Computed values

DFT-LDA predicts that TaC in R3m (remark: doubtful: it includes the strain energy of another functional's geometry) has an E_f of 0.1 eV per atom. As measured, TaC (Fm-3m) has a formation enthalpy of -35 kcal/mol (298 K). WC predicts that Pb4Mg4S7Se in Cm (+1% biaxial strain in the (100) plane, other dimensions held) has a computed energy band gap of 1.4 eV. GFN1-xTB (tight binding) predicts that WSeS in P-6m2, No. 187 (uniaxially strained by -0.75% along [11-20]) (remark: doubtful) has a CBM effective mass of 0.81 m_e. PET-OMat-S (machine-learned potential) predicts that LiAgNiTe2 in C2/m, No. 12 has a G_VRH of 11.09 GPa and a Hill-averaged Young's modulus of 30.44 GPa. PET-OMat-S (machine-learned potential) predicts that AsGa2AlN4 in P-4m2, No. 115 (P = 6 GPa) has a V/N of 12 Å3/atom. GGA-PBE predicts that Sr2HfTaO6 in C2/m, No. 12 has a crystallographic density Dx of 7.667 g cm⁻³, a ⟨dNN⟩ of 2.154 Å, an a-axis lattice constant of 9.994 Å, a unit cell dimension b of 5.780 Å, a cell parameter along the c axis of 5.803 Å and a cell angle beta (conventional cell) of 125.4 deg. DFT-LDA predicts that Li2TaNbO6 in R3, No. 146 has a CBM effective mass of 1.20 m_e. GGA-PBEsol predicts that MnFePd3Ni3 in P-4m2 (-2.4% biaxial strain in the (100) plane, other dimensions held) has a ⟨dNN⟩ of 2.496 Å, a min. Mn–1NN distance of 2.570 Å and a longest Mn–X distance (X = first-shell neighbor) of 2.668 Å. GGA-PBEsol gives Ti2CO2 in I-4m2, No. 119 (uniaxially strained by +1% along [100]) (remark: without LO-TO splitting) a maximum zone-center phonon frequency (no LO-TO splitting) of 721 1/cm. MACE-MPA-0 (machine-learned potential) gives WV3O8 in C2/m a minimum optical phonon frequency ω_min at the Γ point (imaginary modes negative) of -314.9 1/cm. GGA-PBE gives NaAlSi in P4/nmm, No. 129 ((110)-plane biaxial strain: +1%) a V/N of 21 Å3/atom. Experiment gives unstrained NaAlSi (P4/nmm) a volume of 21.03 Å³/atom (diffraction). GGA-PBEsol predicts that InGa2Al3N6 in P3m1 (-1% uniaxial strain along [0001]) has an a-axis lattice constant of 3.206 Å, a cell parameter along the c axis of 15.50 Å, a crystallographic density Dx of 5.048 g cm⁻³, a ⟨dNN⟩ of 1.920 Å, a min. N–1NN distance of 1.866 Å and a longest N–X distance (X = first-shell neighbor) of 2.165 Å. GGA-PBEsol predicts that LiNbO3-type ZnSnO3 in R3c, No. 161 (uniaxially strained by +1% along [11-20]) has an a-axis lattice constant of 5.286 Å, a cell parameter along the c axis of 13.98 Å, a crystallographic density Dx of 6.789 g cm⁻³, a ⟨dNN⟩ of 2.011 Å, a min. Sn–1NN distance of 2.050 Å and a longest Sn–X distance (X = first-shell neighbor) of 2.121 Å. In experiments on unstrained ZnSnO3 (R3c), a = 5.262, c = 14.003 Å (powder). PBEsol+SOC predicts that β′-AuZn ((001)-plane biaxial strain: -3.6%) has an average DOS within approximately ±0.2 eV of the Fermi level of 0.237 states/eV per atom and an average Fermi velocity of 14.66 10⁵ m/s. PET-OMat-S (machine-learned potential) gives TiNbVSi6 in P2, No. 3 an E_f of -0.5 eV per atom. GGA-PBE gives orthorhombic NiSi in Pnma, No. 62 ([100], [001] shear strain component = +6.75%) (remark: doubtful: the k-mesh, or the interpolation on it, may be too coarse) an average DOS within approximately ±0.2 eV of the Fermi level of 0.290 states/eV per atom.